Calculated properties

[DFT-LDA] InGaS2, sheet: calculated minimum vertical band gap = 2.147 eV
[HSE06 hybrid DFT] 4H-ZnS: calculated minimum vertical band gap = 3.417 eV [experiment: band gap = 3.85 eV (4H)]
[HSE06@PBE] Ba2CaWO6 [I4/m, No. 87], (110) in-plane biaxial strain of +2.4%, no out-of-plane cell relaxation: calculated minimum vertical band gap = 4.691 eV [experiment: unstrained Ba2CaWO6 (I4/m): optical gap = 3.6 eV (at room temperature, from the onset of optical absorption)]
[PW91] BiTaO4 [Cmmm]: calculated minimum vertical band gap = 1.922 eV [experiment: BiTaO4 (P-1): band gap = 2.77 eV (powder, UV-visible diffuse reflectance)]
[mBJ] CaCrO4 [I41/amd], -0.75% biaxial strain in the (001) plane: calculated minimum vertical band gap = 2.913 eV
[DFT-LDA] BiGaSe2Te, nanosheet: calculated minimum vertical band gap = 0.710 eV
[DFT (PBE)] polar orthorhombic ZrO2, +0.75% [001] uniaxial strain: calculated minimum vertical band gap = 3.949 eV [experiment: unstrained ZrO2 (monoclinic, P21/c): smallest direct gap = 5.3 eV (electron energy loss spectroscopy)]
[DFT-LDA] Ge2Bi2Te5 [Cm, No. 8]: calculated minimum vertical band gap = 0.336 eV
[PBE0@PBE] SnWO5 [Pmn21, No. 31]: calculated minimum vertical band gap = 3.662 eV
[DFT-LDA] Ba2TiSnO6 [P4/mmm, No. 123], biaxially strained by -0.75% in the (001) plane: calculated minimum vertical band gap = 3.017 eV
[DFT-LDA] Si2GeO6 [C222, No. 21], biaxially strained by +2% in the (100) plane: calculated minimum vertical band gap = 4.329 eV
[DFT (PBEsol)] cubic LiI: calculated minimum vertical band gap = 4.507 eV [experiment: band gap = 6.1 eV (NaCl structure)]
[r²SCAN0] Tl2CsScF6 [I4/m, No. 87], under an applied pressure of 4 GPa: calculated minimum vertical band gap = 6.087 eV
[SCAN] CsZn4As3 [P4/mmm, No. 123], at the lattice parameters of RbZn4As3 (remark: doubtful: the gap is so narrow that the bands may be crossed or inverted): calculated minimum vertical band gap = 0.018 eV
[HSEsol] ordered Ba0.5Sr0.5HfO3 [R3m, No. 160], at the lattice parameters of BaSrTi2O6: calculated minimum vertical band gap = 5.240 eV
[LAK] ordered Ca0.5Sr0.5TiO3 [P4mm, No. 99]: calculated minimum vertical band gap = 3.154 eV